Computed values

orthorhombic OsPAs (space group Pmn21), under 6 GPa pressure
functional: DFT (PBE)
remark: doubtful
static ε_r: 30.7

B4 magnesium selenide
functional: DFT (PBE)
static ε_r: 7.3

cubic aluminium arsenide, +1.5% (001) biaxial strain
functional: DFT (PBEsol)
static ε_r: 11.7
observed: unstrained AlAs (zincblende, F-43m): static permittivity = 10.1 (300 K)

monoclinic ordered Mg0.5Cd0.5PbO2 (space group Pm)
functional: DFT (PBE)
static ε_r: 11.5

cubic ordered Sn0.25Si0.75C (space group P-43m), +0.8% axial strain in the [111] direction
functional: DFT (LDA)
static ε_r: 11.5

tetragonal potassium hydrogen fluoride, -0.75% axial strain in the [110] direction
functional: DFT (PBEsol)
static ε_r: 6.0

orthorhombic RuSe2 (ruthenium diselenide) (space group Pnnm), -0.8% axial strain in the [010] direction
functional: DFT (PBEsol)
remark: doubtful
static ε_r: 25.9

orthorhombic BiSbO4 (bismuth antimonate) (space group Cmmm)
functional: DFT (PBE)
static ε_r: 23.7
observed: BiSbO4 (C2/c): static permittivity = 20.1 (powder, dielectric measurement at 1 MHz)

BaNCTeCl (space group P21/m)
functional: DFT (PBE)
static ε_r: 8.4

tetragonal ordered Rb0.5K0.5Cl (space group P4/mmm)
functional: DFT (r2SCAN)
static ε_r: 5.1

tetragonal KMgSb (space group P4/nmm), -4.5% (001) biaxial strain
functional: DFT (LDA)
static ε_r: 11.4

monoclinic CaCdSi2O6 (space group C2/c), constrained to the CaZnSi2O6 lattice
functional: DFT (PBEsol)
static ε_r: 8.5